Computed values

GGA-PBE run on HfZrO4 (space group Pmmn) finished: V/N = 11.4 A^3/atom
SCAN run on Sn2NBr, ultrathin sheet finished: calculated electronic band gap = 0.79 eV
GGA-PBE run on MgLuLi2 intermetallic (space group #225) finished: cell length a = 7.048 angstrom, ρ = 4.045 g/cm^3, mean distance to the closest neighbouring atom = 3.052 angstrom, separation of the closest pair of atoms = 3.052 angstrom
GGA-PBEsol run on indium telluride (InTe) (space group #12), (0 1 0) facet, 4.5 Å film finished: surface energy = 0.15 J/m^2
r2SCAN+D3(BJ) run on Si2N2O, (010) slab, about 8 Å thick, with As for the outermost N finished: calculated smallest direct gap = 1.331 eV
PBE+D3(BJ) run on beta-Si3N4 (space group P63/m), (0001) surface, 5.9 Å film finished: E_vac − E_CBM = 3.91 eV [measured: Si3N4 (amorphous): electron affinity = 2 eV]
r²SCAN run on gallium aluminum antimonide (Ga2AlSb3) (space group #8) finished: cell length a = 7.530 angstrom, lattice parameter b = 13.05 angstrom, lattice parameter c = 4.354 angstrom
GGA-PBEsol run on GaAlN2 (space group R3m), Sn substituting for Ga (site 2 of 4), 25% Sn (remark: doubtful: the moment doesn't fit the electron count, so bands are partly filled on this k-mesh) finished: net spin magnetic moment per cell = 0.506 Bohr magnetons, highest spin moment of any atom = 0.102 Bohr magnetons
GGA-PBE run on Li8SiGeO8 (space group #38) finished: calculated electronic band gap = 4.47 eV
TPSS run on Pb2SSe (space group P3m1) (remark: doubtful: the gap is so narrow that the bands may be crossed or inverted) finished: calculated smallest direct gap = 0.340 eV [measured: PbS0.5Se0.5 (alloy, Fm-3m): band gap = 0.33 eV (300 K)]
SevenNet-l3i5 (machine-learned potential) run on gallium phosphide (GaP) (space group #166), neutral hydrogen interstitial (H_i), 28-atom cell, Ga-rich finished: formation energy = 0.34 eV
PET-OMAD-S (machine-learned potential) run on Al2CS (space group #166) finished: Hill shear modulus = 119.8 GPa, Young's modulus E in the Hill approximation = 284.9 GPa, elastic stiffness coefficient c11 = 360.1 GPa, elastic stiffness coefficient c12 = 56.15 GPa, elastic stiffness coefficient c13 = 44.32 GPa, elastic stiffness coefficient c33 = 362.9 GPa
PBE+D3(BJ) run on tungsten molybdenum sulfide (WMo3S8) (space group #8), ultrathin sheet, 1 layer finished: E_vac − E_CBM = 4.10 eV
GGA-PBE run on BaCu2Ga intermetallic (space group #166), (11-20) facet, 8.7 Å film finished: density of states within about 0.2 eV of the Fermi energy = 0.701 states/eV per atom
GGA-PBEsol run on MgCdTe2 (space group R3m), (11-20) surface, 11.4 Å film finished: surface energy = 0.32 J/m^2
DFT-LDA run on B2 TiRu (space group Pm-3m), (110) surface, 13.1 Å film finished: E_vac − EF = 4.70 eV
GGA-PBEsol run on L12 TiZn3 (space group Pm-3m), (111) surface, 8.9 Å film finished: mean distance to the closest neighbouring atom = 2.612 angstrom, slab thickness d between the centres of the outermost atoms = 6.832 angstrom, separation of the closest pair of atoms = 2.596 angstrom
GGA-PBE run on fergusonite LaNbO4 (space group #15), (0 1 0) facet, 17.1 Å film finished: VBM depth below vacuum = 6.57 eV
GGA-PBEsol run on HgSe, (110) film, about 9 Å thick, with Te for the outermost Se finished: E_vac − E_CBM = 4.34 eV
MACE-MPA-0 (machine-learned potential) run on HfZrZn intermetallic (space group #107), (1 1 0) facet, 11.4 Å film finished: surface energy = 1.63 J/m^2
SevenNet-0 (machine-learned potential) run on K2ReI3Cl3 (space group #42) (remark: doubtful: the cell and its end members may not have kept one structure) finished: ΔH_mix relative to K2ReI6 (Fm-3m) and K2ReCl6 (Fm-3m) = 13.53 meV/atom
PET-OMAD-S (machine-learned potential) run on Ga2AlPAs2 (space group P3m1), (11-20) surface, 4.0 Å film finished: surface energy = 0.64 J/m^2
PW91 run on YSc2N3 (space group P2/m), neutral N vacancy (site 3 of 4), 24-atom cell, from the pure elements (remark: doubtful: it includes the strain energy of another functional's geometry) finished: formation energy = 3.84 eV
GGA-PBEsol run on magnesium beryllium oxide (MgBeO2) (space group #156), (11-20) facet, 10.5 Å film finished: mean distance to the closest neighbouring atom = 1.680 angstrom, slab thickness d between the centres of the outermost atoms = 9.308 angstrom, separation of the closest pair of atoms = 1.543 angstrom